Simulation summary

crystal & space group & functional & result & lab value \\
\hline
ordered Hf$_{0.6}$Zr$_{0.4}$N & R-3m & MACE-MPA-0 (machine-learned potential) & elastic stiffness c44 151.5 GPa; polycrystalline Poisson's ratio ν (Hill average) 0.287; v$_L$ (polycrystal) 6.306 km/s; transverse sound velocity v$_t$ of the polycrystalline aggregate 3.444 km/s; Debye temperature from elastic constants 500.9 K & - \\
rock-salt niobium(III) nitride & - & PBE & elastic stiffness c44 74.14 GPa & C44 = 117 GPa (295 K, neutron scattering) \\